Simulation summary

- monoclinic GeC in P2/m, neutral v_Ge (site 1 of 2), simulation box of 32 atoms: HSE12s calculated max. energy gap near EF 0.388 eV, calculated energy of the lowest unoccupied state relative to the highest occupied state 0.388 eV
- IrRh4In5 in P4/mmm: r²SCAN a 3.132 Å, unit-cell edge length c 16.82 Å, theoretical density 11.85 g/cc, average nearest-neighbour interatomic distance 2.777 Å, minimum nearest-neighbour distance 2.771 Å
- tetragonal Mg-Cu-Zn compound Mg4CuZn (100) surface in I422, 6.5 Å slab: optB88-vdW (remark: doubtful: it includes the strain energy of another functional's geometry) surface energy 0.93 J m-2
- triclinic Pt3K6Ge2C16N18 in P1, dopants close together: r2SCAN+SOC calculated max. energy gap near EF 3.061 eV, calculated energy of the lowest unoccupied state relative to the highest occupied state 3.061 eV
- orthorhombic Y-Sc-Hf compound YSc4Hf (110) surface in Amm2, 8.3 Å slab: r²SCAN vacuum work function 3.20 eV
- orthorhombic Y-Ir-Pb compound Y5Ir2Pb in Fmmm: HISS density of electronic states g(E) within roughly 0.4 eV on either side of the Fermi level 0.718 states/eV per atom
- TaRuSi in P21/m: PBEsol elastic Debye temperature θD 398.6 K; vs experimental value: TaRuSi (orthorhombic TiFeSi type, Ima2): Debye temperature 296 K (ceramic, calorimetric, low-temperature specific heat)
- rhombohedral Mg-Hf-Pt-Zn compound MgHf2Pt4Zn (10-10) surface in R-3m, 3.9 Å slab: HISS vacuum work function 4.09 eV